{"compound": "Mg3NiO4", "space_group": "Pm-3m", "method": "r2SCAN meta-GGA", "remark": "doubtful", "hole effective mass mh* harmonically averaged over directions [m_0]": 1.184}
{"compound": "Ga4P2AsSb", "space_group": "Pm", "method": "r2SCAN meta-GGA", "hole effective mass mh* harmonically averaged over directions [m_0]": 0.138, "G_VRH [GPa]": 47.01, "VRH Young's modulus [GPa]": 115.9, "Poisson's ratio (Voigt–Reuss–Hill average)": 0.233, "Vickers hardness (empirical model) [GPa]": 7.099}
{"compound": "orthorhombic GeSi₂O₆", "space_group": "#21", "method": "r2SCAN meta-GGA", "remark": "doubtful", "hole effective mass mh* harmonically averaged over directions [m_0]": 2.829}
{"compound": "cubic perovskite lead metastannate", "space_group": "#221", "system": "at p = 9 GPa", "method": "BLYP", "remark": "doubtful", "hole effective mass mh* harmonically averaged over directions [m_0]": 1.496}
{"compound": "Sb4Se3Te3", "system": "sheet, -1.5% biaxial strain in its plane", "method": "DFT (PBE)", "hole effective mass mh* harmonically averaged over directions [m_0]": 0.201, "strain energy Es [meV/atom]": 3.581, "mean in-plane stress (σxx + σyy)/2 (negative in compression) [N/m]": -1.266}
{"compound": "rhombohedral Al₃GaO₆", "space_group": "#146", "method": "DFT (PBEsol)", "hole effective mass mh* harmonically averaged over directions [m_0]": 1.753}
{"compound": "tetragonal NaCuMgTe₂", "space_group": "#115", "method": "DFT (PBEsol)", "hole effective mass mh* harmonically averaged over directions [m_0]": 0.346, "C11 [GPa]": 67.70, "C12 [GPa]": 19.28, "C13 [GPa]": 28.25, "C33 [GPa]": 65.98}
{"compound": "monoclinic K₆TaNbO₁₆", "space_group": "#5", "system": "-3% (001) biaxial strain, out-of-plane dimension fixed", "method": "DFT (PBE)", "remark": "doubtful", "hole effective mass mh* harmonically averaged over directions [m_0]": 3.863}
{"compound": "tetragonal Ba₃ZrTi₂O₉", "space_group": "#123", "system": "+3% (100) biaxial strain", "method": "DFT-LDA", "remark": "doubtful", "hole effective mass mh* harmonically averaged over directions [m_0]": 1.234}
{"compound": "tetragonal barium titanium oxide", "system": "-1.5% (100) biaxial strain", "method": "DFT-LDA", "hole effective mass mh* harmonically averaged over directions [m_0]": 1.078, "strain energy Es [meV/atom]": 5.919, "mean in-plane stress (negative in compression) [GPa]": -5.477}
{"compound": "orthorhombic SnGeSe₂", "space_group": "#26", "system": "+1% [100] uniaxial strain", "method": "GLLB-SC", "hole effective mass mh* harmonically averaged over directions [m_0]": 0.400}
{"compound": "Sr2MgWO6", "space_group": "I4/m", "system": "-3% biaxial strain in the (001) plane, other dimensions held", "method": "r2SCAN meta-GGA", "remark": "doubtful", "hole effective mass mh* harmonically averaged over directions [m_0]": 2.059}
{"compound": "hexagonal Ga₂SeS", "space_group": "#186", "system": "+2% [11̄00] uniaxial strain, lateral dimensions fixed", "method": "PBE+D3", "hole effective mass mh* harmonically averaged over directions [m_0]": 0.301, "strain energy Es [meV/atom]": 2.886, "axial stress under uniaxial loading (tensile positive) [GPa]": 1.779}
{"compound": "monoclinic GeSi₅", "space_group": "#10", "system": "at p = 2 GPa", "method": "DFT (PBEsol)", "hole effective mass mh* harmonically averaged over directions [m_0]": 0.206}
{"compound": "trigonal Ca₂PCl", "space_group": "#156", "method": "WC", "remark": "doubtful", "hole effective mass mh* harmonically averaged over directions [m_0]": 1.186}
{"compound": "monoclinic SnGe₃TeSe₃", "space_group": "#6", "system": "+2.4% (001) biaxial strain", "method": "DFT-LDA", "hole effective mass mh* harmonically averaged over directions [m_0]": 0.368, "strain energy Es [meV/atom]": 7.351, "mean in-plane stress (negative in compression) [GPa]": 1.926}
{"compound": "monoclinic Ga₄Al₂PAs₅", "space_group": "#8", "system": "+3% (100) biaxial strain", "method": "PW91", "remark": "doubtful: the gap is so narrow that the bands may be inverted", "hole effective mass mh* harmonically averaged over directions [m_0]": 0.120}
{"compound": "Zr3Sn3N8", "space_group": "R3", "method": "DFT (PBE)", "remark": "doubtful", "hole effective mass mh* harmonically averaged over directions [m_0]": 2.706}
{"compound": "rhombohedral SnGeSTe", "space_group": "#160", "system": "strained +3.38% in shear between [11̄00] and [0001]", "method": "rev-vdW-DF2", "remark": "doubtful: the gap is so narrow that the bands may be inverted", "hole effective mass mh* harmonically averaged over directions [m_0]": 0.100}
{"compound": "hexagonal MoSSe", "space_group": "#187", "system": "+2% (0001) biaxial strain", "method": "GLLB-SC", "hole effective mass mh* harmonically averaged over directions [m_0]": 0.701}
{"compound": "cubic Mg₄ZrN₄", "space_group": "#215", "system": "+1.5% (001) biaxial strain", "method": "DFT (PBE)", "hole effective mass mh* harmonically averaged over directions [m_0]": 1.253, "strain energy Es [meV/atom]": 4.538, "mean in-plane stress (negative in compression) [GPa]": 3.652}
{"compound": "orthorhombic KBiHf₂O₆", "space_group": "#38", "method": "RPBE", "hole effective mass mh* harmonically averaged over directions [m_0]": 1.843}
{"compound": "orthorhombic B₄PAs₂Sb", "space_group": "#25", "method": "PBE+D4", "hole effective mass mh* harmonically averaged over directions [m_0]": 0.263}
{"compound": "orthorhombic HfSn₂SiO₈", "space_group": "#65", "system": "+3% (001) biaxial strain", "method": "revTPSS", "hole effective mass mh* harmonically averaged over directions [m_0]": 1.905, "strain energy Es [meV/atom]": 19.29, "mean in-plane stress (negative in compression) [GPa]": 9.397}
{"compound": "orthorhombic La₂YAl₃O₉", "space_group": "#65", "system": "+3% (001) biaxial strain", "method": "DFT (PBE)", "remark": "doubtful", "hole effective mass mh* harmonically averaged over directions [m_0]": 0.889}
{"compound": "trigonal Al₅GaN₆", "space_group": "#157", "method": "DFT (PBEsol)", "hole effective mass mh* harmonically averaged over directions [m_0]": 0.639, "G_VRH [GPa]": 117.5, "VRH Young's modulus [GPa]": 294.8, "C11 [GPa]": 374.3, "C12 [GPa]": 135.4}
{"compound": "MgCdPCl", "space_group": "Pmm2", "method": "DFT (PBE)", "remark": "doubtful", "hole effective mass mh* harmonically averaged over directions [m_0]": 0.638}
{"compound": "2H-zinc(II) sulfide", "system": "-0.75% (101̄0) biaxial strain", "method": "PBEsol+D3", "hole effective mass mh* harmonically averaged over directions [m_0]": 0.479, "strain energy Es [meV/atom]": 1.092, "mean in-plane stress (negative in compression) [GPa]": -1.139, "measured": "unstrained ZnS (P63mc): hole mass 0.49 m_e (in the basal plane, top)"}
{"compound": "HfSnO4", "space_group": "P21/m", "system": "on the lattice of HfTiO4", "method": "DFT-LDA", "hole effective mass mh* harmonically averaged over directions [m_0]": 1.843}
{"compound": "SrAl2HfO6", "space_group": "R32", "system": "at 16 GPa", "method": "DFT-LDA", "remark": "doubtful", "hole effective mass mh* harmonically averaged over directions [m_0]": 1.064}
{"compound": "Na2TiMoO6", "space_group": "R3", "system": "+3% biaxial strain in the (0001) plane, other dimensions held", "method": "rev-vdW-DF2", "remark": "doubtful", "hole effective mass mh* harmonically averaged over directions [m_0]": 5.091}
{"compound": "monoclinic Li₅SbO₅", "space_group": "#12", "system": "+3% [001] uniaxial strain", "method": "DFT (PBE)", "remark": "doubtful", "hole effective mass mh* harmonically averaged over directions [m_0]": 2.224}